Simulation summary

r2SCAN meta-GGA gives PdCaF4 in I4/mcm a crystal density of 4.59 g/cm³, an energy above the lowest-energy combination of other phases of 8 meV/atom and a cohesive energy of 4.44 eV per atom. In the lab, it shows a density of 4.58 g/cm³ (KBrF4 type, X-ray).

PBEsol, harmonic predicts that BeCuIr2Tb2 in C2/m has a PBEsol frequency of the lowest zone-center optical mode (imaginary given as negative) of 88 1/cm, a highest Γ-point phonon frequency without LO-TO splitting (PBEsol) of 394 1/cm, a PBEsol frequency of the softest cell-doubling mode (negative values denote imaginary modes) of 48 1/cm, a largest imaginary phonon frequency from PBEsol (shown as negative, 0 if none) of 0 1/cm, a maximum lattice vibrational frequency at the PBEsol level of 417 1/cm and a mean vibrational frequency calculated with the PBEsol functional of 162 1/cm.

HSE06 hybrid DFT gives iron(III) fluoride in Pm-3m a formation energy of -2.69 eV per atom. Measurements on FeF3 (R-3c) find a formation enthalpy of -1020 kJ/mol.

HSE06 hybrid DFT predicts that Pb3PF11 in Amm2 has a calculated Eg of 6.36 eV.

r2SCAN meta-GGA predicts that ordered Mg1.5Zn1.5Mn in Pn-3m has a formation energy of -0.03 eV per atom.

r2SCAN meta-GGA predicts that a TcNb(211) slab in Pm-3m has a surface energy per unit area of 3.08 J/m^2.

r2SCAN+U gives MnKF6 in C2/m a formation energy of -2.39 eV per atom.

r2SCAN+rVV10 predicts that AgK2P in Cmcm has a crystal density of 3.29 g/cm³, an energy above the lowest-energy combination of other phases of -45 meV/atom and a cohesive energy of 2.58 eV per atom.

r2SCAN meta-GGA predicts that NaZnN in P213 has a magnetization M of 0.00 μB/atom.

r2SCAN+rVV10 gives BiCsTe2 in R-3m a calculated direct gap Eg^dir of 1.61 eV.

r2SCAN+rVV10 gives MoNbS2Br2 in Imm2 a crystal density of 5.30 g/cm³, an energy above the lowest-energy combination of other phases of 19 meV/atom and a cohesive energy of 4.73 eV per atom.

r2SCAN+D4 predicts that demicheleite-(Br) (bismuth sulfobromide) has a magnetization M of 0.00 μB/atom.

DFT (PBE) predicts that C15 Ir2Gd has a formation energy of -0.78 eV per atom. In experiments on it, the formation enthalpy is -210 kJ/mol (powder, direct synthesis calorimetry).

r2SCAN+U predicts that Mn3O2F4 in P42/mnm has a formation energy of -2.55 eV per atom.

r2SCAN meta-GGA gives Al3Rh4 in R-3 (remark: the magnetic order is undecided) a magnetization M of 0.06 μB/atom.

HSE06 hybrid DFT gives CuCl in Pa-3 a calculated direct gap Eg^dir of 2.18 eV. Experimentally, CuCl (F-43m) has a band gap of 3.4 eV.